Na₃TaF₈ [C2/c], at 6 gigapascals | r²SCAN | volume 11.0 Å³/atom [experimental value: Na3TaF8 (C2/c) at ambient pressure: volume 12.28 Å³/atom (153 K, diffraction)]
NbNiSi3 [Cmmm], +0.8% uniaxial strain along [001] | SevenNet-l3i5 (machine-learned potential) | volume 14.3 Å³/atom
Hg₃SSe₂ [P3m1] | PET-OMAD-S (machine-learned potential) | volume 27.6 Å³/atom
Mn₂PtIn₃ [P4/mmm] | GGA-PBEsol | volume 16.8 Å³/atom
NiPtTe₁₀ [C2/m], -1% isotropic strain within the (001) plane | r²SCAN | volume 29.1 Å³/atom
Ir₃Si₂ [P3̄m1], +2% isotropic strain within the (0001) plane | GGA-PBEsol | volume 14.2 Å³/atom
RbVBr₆ [F4̄3m] | vdW-DF-cx | volume 31.4 Å³/atom
PuRhGa [P-62m] | SevenNet-0 (machine-learned potential) (remark: not the ground state; doubtful: it relaxed to a cell whose proportions differ from the given one's by over 8%) | volume 18.5 Å³/atom
MgCu₄Sn [F4̄3m], -1.5% strain applied along the [001] axis | MACE-MPA-0 (machine-learned potential) | volume 14.8 Å³/atom
In₅GaSe₆ [Cm], -1% isotropic strain within the (001) plane | HSE06+D3 | volume 28.9 Å³/atom
Tl₃TeO₃F₃ [R3] | LDA | volume 17.4 Å³/atom
W [Pm3̄n] | mBEEF | volume 15.7 Å³/atom [experimental value: volume 16.42 Å³/atom (diffraction)]
ScTa₆Nb₂ [P3̄m1], +1% strain applied along the [112̄0] axis | PET-OMat-S (machine-learned potential) | volume 18.8 Å³/atom
HfS₂Br₂ [C2/m], +3% isotropic strain within the (001) plane | rev-vdW-DF2 | volume 27.2 Å³/atom
A15 V₃Co, -1% strain applied along the [001] axis | PET-OMAD-S (machine-learned potential) | volume 12.0 Å³/atom
BaEuAg₂Cu₂Ge₄ [C222] | r²SCAN | volume 20.4 Å³/atom
Nb₂NiPt [P2/m], +1.5% isotropic strain within the (001) plane | GGA-PBEsol | volume 15.2 Å³/atom
A15 V₃Pd | SCAN+rVV10 | volume 13.4 Å³/atom [experimental value: volume 14.07 Å³/atom (diffraction)]
NaIn₂TiCl₆ [R3̄] | GGA-PBEsol | volume 25.5 Å³/atom
Ru6BSi2 [P-62m] | r²SCAN | volume 12.3 Å³/atom
CsBe4Sb3 [P4/mmm] | revTPSS | volume 23.1 Å³/atom
CaLaCuAsP [Cm] | r²SCAN | volume 25.0 Å³/atom
NiPtCu6 [P4/mmm] | PET-OMat-S (machine-learned potential) | volume 12.2 Å³/atom
Zn₃SbI₃ [Pm] | optB88-vdW | volume 34.8 Å³/atom